trigonal MgCdZn4O6 (P3, trigonal)
functional: r2SCAN
lattice constant a: 5.723 Å
lattice constant c: 5.267 Å

tetragonal InAl4P5(100) surface (I-4, tetragonal), 13.1 Å thick layer
functional: AM05
ionization potential: 4.96 eV

cubic BaBi3 (Pm-3m, cubic)
functional: PBEsol
volume: 32.5 Å³/atom

monoclinic KAuS3(001) surface (C2/c, monoclinic), 6.9 Å thick layer
functional: HSE06
computed smallest direct gap: 3.297 eV

Ti5Co3 (P4/mmm), Hf substituting for Ti (site 1 of 3), 1 in 20
functional: PBEsol
density of states within about 0.4 eV of the Fermi level: 0.987 states/eV per atom
spin polarisation near the Fermi level: 0.12 %
net spin moment of the cell: 2.266 μB
largest spin moment on one atom: 0.468 μB

Ta3NbC4 (R-3m), N substituting for C (site 4 of 5), 4.17% N
functional: r2SCAN
density of states within about 0.4 eV of the Fermi level: 0.315 states/eV per atom

TaRu2Ge, (100)-oriented slab, ~8 Å thick, indexed on the ordered crystal's axes, outermost Ru replaced by Cu
functional: PBEsol
work function: 4.42 eV

monoclinic In2SSeTe (Cm, monoclinic), nanosheet, thickness of 3 layers
functional: rVV10
mean distance to the nearest neighbour: 2.723 Å
height between the outermost atoms: 26.06 Å
mean spacing of the layers: 9.700 Å

MnFe3Co (Cmmm), (100) surface, 7.9 Å film
functional: HISS
remark: doubtful: the cells may be in different spin or electronic states, so their differences needn't come from the stated change
work function: 4.41 eV

YIr4Ga6 (I-42m), (001) surface, 4.6 Å film
functional: PET-OMAD-S (machine-learned potential)
surface energy: 1.79 J/m2

trigonal PtPd2Te3Se3 (P3m1, trigonal)
functional: PBEsol
density of states within about 0.2 eV of the Fermi level: 0.452 states/eV per atom

orthorhombic Li3BrI2(100) surface (Imm2, orthorhombic), 10.9 Å thick layer
functional: r²SCAN+rVV10
electron affinity: 1.75 eV

orthorhombic TiCoSn (Pnma, orthorhombic), substitutional Cd on the Sn site, on 1 of 8 sublattice sites
functional: r2SCAN
lattice constant a: 8.302 Å
lattice constant b: 4.091 Å
lattice constant c: 5.934 Å
mean distance from the doped site to its 10 nearest neighbours: 2.830 Å
change in volume per atom: -0.236 %

La2RuFeSi4 (Amm2), (010) surface, 8.4 Å film
functional: PBEsol
work function: 3.78 eV

tetragonal Hf2TiGe2 (P4/mbm, tetragonal), neutral Hf monovacancy, simulation box of 30 atoms
functional: HSE06
density of states within about 0.4 eV of the Fermi level: 0.566 states/eV per atom

orthorhombic B2NP (Pmn21, orthorhombic)
functional: PBEsol
transverse speed of sound in a polycrystal: 7.950 km/s
elastic Debye temperature: 1272 K

orthorhombic scandium tantalate(100) surface (Pmn21, orthorhombic), 7.8 Å thick layer
functional: PBEsol
ionization potential: 7.45 eV

orthorhombic InBiTe (Pnma, orthorhombic)
functional: r2SCAN
lattice constant a: 17.53 Å
lattice constant b: 4.425 Å
lattice constant c: 5.617 Å

triclinic Nb2MoAl2 (P-1, triclinic)
functional: r2SCAN
volume: 16.4 Å³/atom

triclinic InSn5Ge6Si4 (P1, triclinic), small pair separation
functional: LDA
remark: doubtful: it includes the strain energy of another functional's geometry
interaction energy of the pair (negative for attraction): 0.178 eV

rhombohedral BaMo6Te8 (R-3, rhombohedral), neutral antisite Mo on the Te sublattice (3-fold site), simulation box of 30 atoms
functional: MS-PBEl
remark: doubtful: the average over energy may be far from the value at the Fermi level itself, and can even change the other way
density of states within about 0.4 eV of the Fermi level: 0.293 states/eV per atom

trigonal Sc2Zr3N4(10-10) surface (P-3m1, trigonal), 5.6 Å thick layer
functional: r2SCAN
mean distance to the nearest neighbour: 2.090 Å
distance between the film's outermost nuclei: 4.255 Å
shortest distance between two atoms: 2.020 Å

rhombohedral GeBi2Te4 (R-3m, rhombohedral), substitutional Mo on the Bi site, on 1 of 8 sublattice sites
functional: DD-RSH-CAM
computed widest gap near the Fermi level: 0.687 eV
computed gap between filled and empty levels: 0.687 eV
net spin moment of the cell: 3 μB
largest spin moment on one atom: 2.533 μB
measured: undoped GeBi2Te4 (R-3m): band gap = 0.2 eV

HfPt4S2Se8, substitutional Br on the Se site (site 6 of 8) in a sheet, on 1 of 16 sublattice sites
functional: HSE06
remark: doubtful: the cells may differ in a second way, such as a distortion that only some of them made, so their differences needn't come from the stated change
computed widest gap near the Fermi level: 0.624 eV

tetragonal Co4InSe8 (I-4m2, tetragonal)
functional: r2SCAN
density of states within about 0.4 eV of the Fermi level: 0.547 states/eV per atom

tetragonal Sc3CuAl2(101) surface (P4/mmm, tetragonal), 9.2 Å thick layer
functional: SevenNet-0 (machine-learned potential)
surface energy: 1.43 J/m2

Ba2MnZn2As2O2 (I4/mmm), neutral Ba-on-Mn antisite, 36-atom cell
functional: PBEsol
density of states within about 0.4 eV of the Fermi level: 0.198 states/eV per atom
spin polarisation near the Fermi level: -40.04 %
net spin moment of the cell: 13.4 μB

trigonal Zr2N (P-3m1, trigonal), neutral interstitial H, simulation box of 27 atoms
functional: r²SCAN+SOC
density of states within about 0.4 eV of the Fermi level: 0.662 states/eV per atom

HfTaS2Se2, nanosheet
functional: HISS
remark: doubtful
work function: 4.95 eV

monoclinic VSn2O6 (C2/m, monoclinic)
functional: r2SCAN
longitudinal speed of sound in a polycrystal: 6.242 km/s
transverse speed of sound in a polycrystal: 3.240 km/s
elastic Debye temperature: 474.4 K

rhombohedral Ca2LaFeO6 (R-3, rhombohedral), substitutional Mn on the Fe site, on 1 of 4 sublattice sites
functional: r2SCAN
remark: not the ground state
largest spin moment on one atom: 2.564 μB

tetragonal BaCa3Se4(110) surface (P4/mmm, tetragonal), 6.1 Å thick layer
functional: HSE06
mean distance to the nearest neighbour: 2.940 Å
distance between the film's outermost nuclei: 3.441 Å
shortest distance between two atoms: 2.880 Å